First-principles data

Compound  Symmetry  Case  experimental value  Theory  Remark  Result
molybdenum digermanide  P6_222, No. 180  -  MoGe2 (Pnma): volume = 15.65 Å³/atom (diffraction)  MS1  -  volume 15 Å³ per atom
yttrium tantalate  P-4m2, No. 115  at 5 gigapascals  YTaO4 (C2/c) at ambient pressure: band gap = 5.0 eV (transmittance)  GW (G₀W₀@LDA)  -  theoretical smallest direct gap 4.398 eV
BaSF6  C2  -  -  HSE12s  -  theoretical band gap 6.3 eV
TiHfSi  P4/nmm, No. 129  -  -  SCAN+rVV10  -  volume 17 Å³ per atom
Bi2Ag2CuFr3  C2/m, No. 12  -  -  PET-MAD-S 1.6 (machine-learned potential)  -  lowest optical phonon at the zone centre (negative if imaginary) 12.81 cm⁻¹
Sc2S2Te  Immm  -  -  PET-OMat-S (machine-learned potential)  without LO-TO splitting  highest zone-center phonon frequency 312 cm⁻¹
Fe2CrCSn  P4/mmm, No. 123  +2% (001) biaxial strain  -  LDA (VWN)  -  net magnetic moment 0.7 μB per atom
germanium disulfide  I-42d, No. 122  -  volume = 22.88 Å³/atom (diffraction)  DFT-HSE06  -  volume 25 Å³ per atom